GaBiS4 [Cmmm] / PBEsol+D3(BJ) / cell volume per atom: 22.1 Å3/atom
SrTa2S4O2 [C2] / hybrid DFT (HSE06) / cell volume per atom: 20.7 Å3/atom
D022 NbAl3 [I4/mmm], -1% uniaxial strain along [100] / MS-B86bl / cell volume per atom: 15.9 Å3/atom
OsPt5 [Cmmm] / DFT (r2SCAN) / cell volume per atom: 15.1 Å3/atom
ZnPbHg2SeTe3 [Pmm2] / r2SCAN-L (remark: doubtful: it relaxed to a cell whose proportions differ from the given one's by over 8%) / cell volume per atom: 34.4 Å3/atom
GeSiC [Imm2], +3% uniaxial strain along [100] / r2SCAN+rVV10 / cell volume per atom: 14.4 Å3/atom
CsLiGeF6 [P312] / BEEF-vdW / cell volume per atom: 17.8 Å3/atom
B11 TiAu [P4/nmm], +2.4% uniaxial strain along [001] / HISS / cell volume per atom: 16.7 Å3/atom [lab value: unstrained TiAu (Pm-3m): volume 17.23 Å³/atom (diffraction)]
bromine monochloride [Cmcm], ε_biax = -0.5% in the (100) plane / rVV10 (remark: doubtful: it relaxed to a cell whose proportions differ from the given one's by over 8%) / cell volume per atom: 28.2 Å3/atom
PtPd6Ag [Fm-3m] / SevenNet-l3i5 (machine-learned potential) / cell volume per atom: 15.7 Å3/atom
Cu2ZrSe3 [C2/m] / SG4 / cell volume per atom: 20.3 Å3/atom
Li3VS3Se [R3m] / r2SCAN+SOC / cell volume per atom: 26.8 Å3/atom
TaNi6In [P4/mmm] / DFT (LDA) / cell volume per atom: 11.8 Å3/atom
GaB2P3 [P3m1], at a pressure of 4 GPa / LAK / cell volume per atom: 14.2 Å3/atom
Hf4CuGa [I422] / DFT (PBEsol) / cell volume per atom: 18.5 Å3/atom
C2H6Zn [P2_1/c] / r2SCAN+D3(BJ) (remark: doubtful: two programs disagree under rVV10) / cell volume per atom: 9.3 Å3/atom